MgHgSe2 (R3m), -1% biaxial strain in the (10-10) plane
functional: LDA
mean atomic volume: 26.5 A^3/atom

TaNbP4 (Cm, No. 8), +0.75% axial strain in the [100] direction
functional: PBE
total energy per atom referenced to zero strain: 0.928 meV per atom
longitudinal stress in uniaxial tension (+) or compression (−): 2.526 GPa

BiSbSe3, freestanding sheet, both in-plane lattice constants changed by +1%
functional: r2SCAN
remark: doubtful
IP: 5.91 eV

CdZn4Se5 (R3m)
functional: PBEsol
directionally averaged hole effective mass (harmonic mean): 0.272 m₀

SrCu2Sb2 (P-3m1, No. 164)
functional: optB88-vdW
theoretical band-gap energy: 0.00 eV
measured: SrCu2Sb2 (P4/nmm): band gap 0 eV (a metal, no gap)

Ta3Nb3CN2 (P3m1), -2.25% biaxial strain in the (0001) plane, other dimensions held
functional: LDA
N(E) within ~0.2 eV of E_F: 0.379 states/eV per atom

Pb3Se2Te (Immm, No. 71), uniaxial ε_[010] = -2.4%, ε_⊥ = 0
functional: PBE
remark: doubtful
conduction-band effective mass: 0.13 m₀

TaNb3P4 (C2)
functional: PBE
remark: doubtful: it includes the strain energy of another functional's geometry
formation energy: -1.00 eV atom⁻¹

La2PbTiO6 (R-3, No. 148)
functional: PBE+U
remark: without LO-TO splitting
highest optical phonon frequency at Γ: 619 cm-1

Pb5SSe2Te2 (R3m, No. 160), -1.2% biaxial strain parallel to (0001)
functional: HSE06
theoretical E_g (direct): 0.792 eV

TaMoSTe3 (P3m1, No. 156), [1-100]–[0001] shear strain: +1.5%
functional: rev-vdW-DF2
average distance from each atom to its closest neighbor: 2.657 Å
shortest S–neighbor distance in the first coordination shell: 2.476 Å
d_max from S to its first coordination shell: 2.483 Å

NbWAl10 (P312, No. 149)
functional: PBE
mean atomic volume: 15.9 A^3/atom

Mn2O3 (Ia-3), +1.5% uniaxial strain along [001], other dimensions held
functional: MACE-MPA-0 (machine-learned potential)
total energy per atom referenced to zero strain: 1.387 meV per atom
longitudinal stress in uniaxial tension (+) or compression (−): 2.686 GPa

MoSeTe, sheet, +0.75% biaxial strain in its plane
functional: LDA
remark: doubtful
E_vac − E_CBM: 5.05 eV

PtPdS4, sheet, -1.5% biaxial strain in its plane
functional: PBEsol
remark: doubtful
conduction-band effective mass: 0.42 m₀

In7GaAs8 (Pm, No. 6)
functional: LDA
formation energy: -0.21 eV atom⁻¹